DFT results

According to GW (G0W0 from PBE), PbTiO3 [Amm2] (-1% biaxial strain in the (001) plane) has a calculated VBM–CBM gap of 3.96 eV.
According to DFT-PBE, Cs3KAg2Sb2 [Pm] (-3% equibiaxial strain in (001)) has an elastic strain energy of 2.788 meV per atom and an avg. in-plane stress (+ = tension) of -0.347 GPa.
At the r²SCAN+D3(BJ) level, SrAl2ZrO6 [P4/mmm] (at 2 GPa) shows a volume per atom of 9.8 Å^3/atom.
At the DFT (r2SCAN) level, In5AlAs6 [Cm] shows an average of the 4 shortest interatomic distances from the As site of 2.614 Å.
According to SevenNet-0 (machine-learned potential), Zr2NTe [P4/mmm] has a minimum optical phonon frequency ω_min at the Γ point (imaginary modes negative) of -294.5 1/cm.
At the Stillinger-Weber (force field) level, ordered CdS0.5Se0.5 [P3m1] (-4.5% equibiaxial strain in (0001)) (remark: without LO-TO splitting) shows a highest optical phonon frequency at Γ of 382 1/cm.
According to DFT (LDA), TaW3Si8 [C2/m] (+2% uniaxial strain along [100]) has a DOS within ~0.4 eV of EF of 0.220 states/eV per atom.
According to PW91, ordered Ta0.5Nb0.5N [Pmma] (+1% strain applied along the [010] axis) has a calculated VBM–CBM gap of 0.00 eV.
According to DFT-PBEsol, ordered Co2Ge0.5Si0.5 [P-6m2] (at 2.5 GPa) has a volume per atom of 10.6 Å^3/atom.
At the DFT (LDA) level, CaPbTi2O6 [P4mm] (+2.4% strain applied along the [110] axis) shows a volume per atom of 11.7 Å^3/atom.
At the DFT-PBE level, TaTi2SnSe8 [P2/m] (at 2 GPa) (remark: doubtful) shows a DOS within ~0.4 eV of EF of 0.355 states/eV per atom.
According to MS2, ZrTaSiGe [Pmm2] has a calculated VBM–CBM gap of 0.00 eV.
At the DFT-PBE level, AuGaTe2 [P4/nmm] (+1.5% biaxial strain in the (001) plane) shows a volume per atom of 25.4 Å^3/atom.
At the SevenNet-0 (machine-learned potential) level, PbSnO2S [I4mm] shows a minimum optical phonon frequency ω_min at the Γ point (imaginary modes negative) of -138.2 1/cm.
At the PBE+SOC level, B1 magnesium oxide shows a volume per atom of 9.6 Å^3/atom. As measured, it has a volume of 9.34 Å³/atom (diffraction).
According to HSE06@PBE, Sn5MgO6 [P4mm] has a calculated VBM–CBM gap of 0.90 eV.